Within DFT (r2SCAN), orthorhombic Pb$_3$ZrTi$_2$O$_9$ (space group #25) is found to have a lattice constant a of 3.979 Å, a lattice constant b of 11.83 Å, a density of 7.777 g/cm³, a mean distance to the nearest neighbour of 2.024 Å and a longest distance from O to its first shell of neighbours of 2.124 Å. Within DFT-PBEsol, AgBiSeTe (space group R3m) (+2.4% biaxial strain in the (11-20) plane, other dimensions held) is found to have a calculated band gap of 0.46 eV. Within DFT (LDA), tetragonal ordered NiGa$_{0.5}$Al$_{0.5}$ (space group #123) is found to have a density of states within about 0.2 eV of the Fermi level of 0.398 states/eV per atom and a mean Fermi velocity of 7.186 10⁵ m/s. Within DFT-PBE, hexagonal TaSi$_2$ (space group #191) is found to have a density of states at the Fermi level of 0.402 states/eV per atom and a mean Fermi velocity of 8.912 10⁵ m/s. Within DFT (r2SCAN), Ga3Al2N5 (space group R3m) (+1.5% biaxial strain in the (0001) plane, other dimensions held) is found to have a hole mass (harmonic mean over directions) of 0.564 m_e, an energy relative to the unstrained cell of 7.581 meV/atom and a mean in-plane stress, positive in tension of 7.349 GPa. Within DFT (LDA), wurtzite AlN (space group #186) (+1.6% strain applied along the [0001] axis) is found to have a mean electron mass of 0.31 electron masses. Within DFT-PBEsol, hexagonal NiSe (space group #194) (at p = 5 GPa) is found to have a lowest optical phonon at the zone centre (negative if imaginary) of 110.2 cm⁻¹. tetragonal Mo$_5$As$_4$ (space group #87) was studied in DFT-PBE, where its lattice constant a equals 9.679 Å, its lattice constant c equals 3.292 Å, its density equals 8.392 g/cm³ and its mean distance to the nearest neighbour equals 2.541 Å. In the lab, it shows a = 9.601, c = 3.278 Å (Ti5Te4 type). orthorhombic ScCu$_6$Al$_6$ (space group #71) was studied in DFT-PBE, where its energy of formation equals -0.34 eV per atom. tetragonal PdO was studied in DFT-PBEsol (remark: without LO-TO splitting), where its top optical phonon equals 602 cm⁻¹. In experiments on it, the highest zone-centre phonon is 651 cm⁻¹ (single crystal, polarized Raman scattering). Within DFT-PBE, rutile-type SiO$_2$ (+2.4% [110] uniaxial strain, lateral dimensions fixed) (remark: without LO-TO splitting) is found to have a top optical phonon of 883 cm⁻¹. Measurements on unstrained SiO2 (P42/mnm) find a highest zone-centre phonon of 966.2 cm⁻¹ (Raman). Within PET-OMat-S (machine-learned potential), hcp Ag (+1.5% equibiaxial strain in (0001)) is found to have a volume of 18.1 Å³ per atom. Experimentally, unstrained Ag (P63/mmc) has a volume of 17.81 Å³/atom (diffraction).